First-principles data

Compound & Space group & System & Theory & Volume [Å³/atom] & experiment \\
\hline
Ti$_{2}$MnOs & Fm-3m & at 4.5 GPa & SevenNet-0 (machine-learned potential) & 13.8 & - \\
TiNbO$_{4}$ & P-4m2 & at 7.5 GPa & GGA-PBE & 10.1 & - \\
PtNiS$_{2}$ & Pmmm & +1.5% biaxial strain in the (001) plane & SevenNet-l3i5 (machine-learned potential) & 17.8 & - \\
Si$_{2}$GeSn & Pmm2 & - & PET-MAD-S 1.6 (machine-learned potential) & 24.1 & - \\
beta1-Cu$_{3}$Al & - & - & r²SCAN & 12.1 & - \\
Cd$_{2}$SeTe & P-4m2 & - & PET-MAD-S 1.6+D3(BJ) (machine-learned potential) & 31.4 & - \\
marcasite iron ditelluride & Pnnm & - & r²SCAN & 21.2 & volume = 21.44 Å³/atom (diffraction) \\
TaNbP2 & C2 & - & GGA-PBE & 15.9 & - \\
PtPdAuIn & Pmm2 & - & GGA-PBE & 17.2 & - \\
Mg2ZrSiP4 & I-4 & at 10 GPa & GGA-PBEsol & 15.5 & - \\
SnGeO$_{4}$ & P321 & - & r²SCAN & 20.5 & - \\
face-centered cubic palladium & - & - & GGA-PBEsol & 14.5 & volume = 14.75 Å³/atom (diffraction) \\